A two-dimensional structure of γ-GaSe (space group R3m, #160) (1 layer) was studied in HSE06@PBE, where its computed band gap equals 2.85 eV. In the lab, GaSe (R3m) shows a band gap of 3.5 eV (film, doped, 1 layer, 77 K, Scanning tunnelling spectroscopy).
Ge substituting for Sb in In2PSb (space group P3m1) (1 in 9) was studied in DFT-PBE (remark: doubtful), where its substitution energy equals 0.48 eV.
As substituting for Se in ZnAlInSe4 (space group I-4) (1 in 20) was studied in DFT-r2SCAN, where its computed widest gap near the Fermi level equals 1.594 eV and its computed gap between filled and empty levels equals 0.000 eV.
The (100) surface of Zn3O2S (space group Imm2) (3.5 Å film) was studied in HSE06@PBE, where its electron affinity equals 3.46 eV.
Within DFT-HSE06, a sheet of Bi4Sb2STe8 (space group C2/m) (2 layers) is found to have an ionization energy of 5.30 eV.
Within DFT-r2SCAN, N_{O} (site 2 of 4) in ordered Hf₀.₅Zr₀.₅O₂ (space group Pc, #7) (12.5% N) is found to have a net spin moment of the cell of 1 μB.
Within PBE+D3, a (001) film of RbF (about 11 Å thick) is found to have an electron affinity of 0.76 eV.
Within SCAN, N_{O} (site 1 of 2) in Mg₂GeO₄ (space group P3̄m1, #164) (1 in 16) is found to have a net spin moment of the cell of 1 μB and a largest spin moment on one atom of 0.536 μB.
Within DFT-PBEsol, Vac_{Si}⁰ (site 2 of 3) in ordered Ge₀.₁Si₀.₉ (space group I4̄, #82) (40-atom cell) is found to have a computed gap between filled and empty levels of 0.000 eV.
The (0001) facet of CaMg₂Bi₂ (space group P3̄m1, #164) (7.6 Å film) was studied in DFT-PBEsol, where its ionization energy equals 3.92 eV.
InGaS₃ (space group Cm, #8) was studied in DFT-PBE, where its electron effective mass equals 0.16 electron masses.
Within DFT-PBEsol, L12 Cu₃Pd is found to have a formation energy of -0.10 eV per atom.